First-principles data

- Ti6PtGe2 (P-62m), (10-10) surface, 6.2 Å film: r2SCAN meta-GGA D(E) averaged from about 0.2 eV below to about 0.2 eV above EF 1.333 states/eV per atom
- Ti₂MoAl (P4/mmm), (110) surface plane, 13.7 Å thick film: HSE06 hybrid DFT (remark: doubtful: it includes the strain energy of another functional's geometry) surface formation energy 2.38 J/m^2
- PtGeTe (Pca2₁), (010) surface plane, 12.6 Å thick film: HSE03 ionization potential (IP) 5.17 eV
- TaWCr₂ (Fm3̄m): DFT (PBEsol) D(E) averaged from about 0.4 eV below to about 0.4 eV above EF 0.602 states/eV per atom
- BaFeSi₃ (I4mm), (100) surface plane, 8.5 Å thick film: DFT (PBEsol) work function φ 3.29 eV
- Zr₂TiSi₂ (P4/mbm), Sc-on-Ti substitution, substitution level 1/6: HSE06 hybrid DFT D(E) averaged from about 0.4 eV below to about 0.4 eV above EF 0.633 states/eV per atom
- Ag₂ClBr (Fmm2), (100) surface plane, 11.2 Å thick film: N12-SX ionization potential (IP) 6.68 eV
- Bi2O2Se (C2/c): DFT (PBEsol) CBM effective mass 0.27 mₑ [observed: Bi2O2Se (body-centred tetragonal, I4/mmm): electron mass 0.14 m_e (single crystal, in the basal plane, 10 K, ARPES)]
- Ba₂Hf₃O₈ (C2/m), (110) surface plane, 11.4 Å thick film: HSE06 hybrid DFT ionization potential (IP) 5.86 eV
- BeO (beryllium oxide) (P4₂/mnm), Pt-on-Be substitution, substitution level 1/32: B3PW91 theoretical largest energy gap near the Fermi level 2.683 eV, theoretical E_LUMO − E_HOMO 2.594 eV, cell spin magnetic moment 2 μB, largest on-site spin moment 1.307 μB [observed: undoped BeO (wurtzite, P63mc): band gap 10.59 eV]
- Hf₃TiSSe₇ (P3m1), neutral Ti-on-Hf antisite defect (site 2 of 3), 36 atoms per supercell, pure elements as reference: HSE06+D3(BJ) (remark: doubtful: it includes the strain energy of another functional's geometry) energy of formation 0.99 eV
- KMgCuS₂ (P2/c), neutral Cu monovacancy, 40-atom simulation cell: r2SCAN meta-GGA cell spin magnetic moment 1 μB, largest on-site spin moment 0.352 μB
- PtAu₃ (P4/mmm), (110) surface plane, 6.1 Å thick film: DFT (PBEsol) surface formation energy 1.44 J/m^2
- GaAl₂N₃ (P31m), (101̄0) surface plane, 9.4 Å thick film: HSE06 hybrid DFT ionization potential (IP) 6.54 eV
- MgV₅Ru₆ (Immm): r2SCAN meta-GGA D(E) averaged from about 0.4 eV below to about 0.4 eV above EF 1.062 states/eV per atom
- BaCuN (P-1), neutral O interstitial, 36-atom cell: HSE06 hybrid DFT theoretical largest energy gap near the Fermi level 0.615 eV, theoretical E_LUMO − E_HOMO 0.000 eV
- CoNiGe (P6̄2m): DFT (PBEsol) theoretical VBM–CBM gap 0.00 eV
- In₂Ga₃P₄As (Imm2), neutral P monovacancy (site 2 of 4), 30 atoms per supercell, pure elements as reference: DFT-LDA (remark: doubtful: it includes the strain energy of another functional's geometry) energy of formation 2.46 eV
- In₃P₂As (Pmm2), Sb-on-As substitution, substitution level 1/4: r2SCAN meta-GGA unit-cell edge length a 4.249 Å, lattice constant b 12.75 Å, c lattice constant 6.000 Å, average of the 4 shortest interatomic distances from the doping site 2.764 Å, relative change in volume per atom 1.822 %
- γ-MoC (P-6m2), P substituting for C, 1 in 18: HSE06 hybrid DFT substitution energy E_sub 0.39 eV
- Hf3CoGa3 (C2/m), (100) surface, 9.3 Å film: HSE06 hybrid DFT work function φ 3.84 eV
- SrSnS₃ (Cmcm), neutral S self-interstitial, 30-atom simulation cell: rev-vdW-DF2 theoretical largest energy gap near the Fermi level 0.501 eV, theoretical E_LUMO − E_HOMO 0.501 eV
- Ca₂SiS₄ (calcium thiosilicate) (Fddd): HISS theoretical largest energy gap near the Fermi level 4.260 eV, theoretical E_LUMO − E_HOMO 4.260 eV
- Ba₄SrAu₅ (P4/mmm), (110) surface plane, 11.0 Å thick film: DFT (PBEsol) D(E) averaged from about 0.2 eV below to about 0.2 eV above EF 0.861 states/eV per atom
- MnRhAs (P6₃mc), (112̄0) surface plane, 4.0 Å thick film: DFT (PBEsol) D(E) averaged from about 0.2 eV below to about 0.2 eV above EF 0.813 states/eV per atom, degree of spin polarisation around EF -14.39 %, largest on-site spin moment 3.816 μB
- CdAl₂Te₄ (P4̄2m), neutral He at an interstitial site, 28-atom simulation cell: r2SCAN meta-GGA theoretical largest energy gap near the Fermi level 1.921 eV, theoretical E_LUMO − E_HOMO 1.921 eV
- RuNi₄Al₅ (P4/mmm), (101) surface plane, 11.4 Å thick film: DFT (PBEsol) D(E) averaged from about 0.2 eV below to about 0.2 eV above EF 0.564 states/eV per atom
- BaCaZn₂Ge₂ (P3̄m1), neutral Ca monovacancy, 24-atom simulation cell: r2SCAN meta-GGA mean outward relaxation of the nearest neighbours around the defect -0.053 Å, largest displacement magnitude among host-lattice atoms 0.141 Å
- AuCuNi₃Sn₂ (Cm), (010) surface plane, 7.8 Å thick film: r2SCAN meta-GGA work function φ 4.63 eV
- CaCuO2 (P4/mmm), Mg substituting for Cu, 12.5% Mg: HSE06 hybrid DFT D(E) averaged from about 0.4 eV below to about 0.4 eV above EF 0.130 states/eV per atom
- Hf₂CuSi₄ (Cmcm), (001) surface plane, 5.5 Å thick film: DFT-LDA (remark: doubtful) D(E) averaged from about 0.2 eV below to about 0.2 eV above EF 0.579 states/eV per atom
- Ba₂ZrRuO₆ (Fm3̄m), neutral Zr-on-Ba antisite defect, 30-atom simulation cell: DFT (PBEsol) D(E) averaged from about 0.4 eV below to about 0.4 eV above EF 0.340 states/eV per atom, degree of spin polarisation around EF -64.01 %, cell spin magnetic moment 4 μB, largest on-site spin moment 0.959 μB